Computed values

1. VIr2Si3 [R3m]: SevenNet-0 (machine-learned potential) mean atomic volume 16 Å³/atom
2. Ti3InN [Pm-3m, #221]: DFT-HSE06 theoretical bandgap energy 0.0 eV
3. CeSnO4 [P4/mmm, #123], 1 + 1 superlattice: r²SCAN+D3(BJ)-ATM electron band mass 0.32 mₑ
4. CdHgSn2Se2 [Pccm, #49], 1 + 1 superlattice: DFT-PBEsol reflectance (589 nm) 63.42 %, extinction coefficient κ (λ = 589 nm) 4.335, refractive index at 193 nm 0.848, extinction coefficient κ (λ = 193 nm) 1.568
5. AlB2-type TaB2 [P6/mmm]: DFT-r2SCAN mean atomic volume 9 Å³/atom [experiment: volume = 8.98 Å³/atom (diffraction)]
6. dizirconium carbide [P-3m1, #164]: DFT-PBEsol mean atomic volume 17 Å³/atom
7. LaFeGe [P4/nmm, #129]: MACE-MPA-0 (machine-learned potential) heat of formation -0.5 eV per atom
8. Nb2Fe [I4/mmm, #139]: PBEsol+SOC D(E) averaged from about 0.4 eV below to about 0.4 eV above E_F 0.939 states/eV per atom, highest spin moment of any atom 1.083 Bohr magnetons, magnitude of the largest atomic orbital magnetic moment 0.034 Bohr magnetons
9. B1 lead sulphide: DFT (LDA) bulk elastic modulus 65 GPa [experiment: bulk modulus = 62.8 GPa (rocksalt (B1))]
10. Al6BiSbTe4 [P4/nmm, #129], 2 + 2 superlattice: DFT-r2SCAN density 5.599 g cm⁻³, average distance from each atom to its closest neighbor 2.884 Å, lattice constant a 4.111 Å, c 35.20 Å, average distance between Bi and its 6 nearest neighbours 2.913 Å, average distance between Sb and its 6 nearest neighbours 2.877 Å
11. alpha2-trititanium aluminide: PET-OMAD-S (machine-learned potential) heat of formation -0.3 eV per atom [experiment: formation enthalpy = -100 kJ/mol]
12. Y3CdN [P4/mmm, #123]: DFT-r2SCAN D(E) averaged from about 0.4 eV below to about 0.4 eV above E_F 0.925 states/eV per atom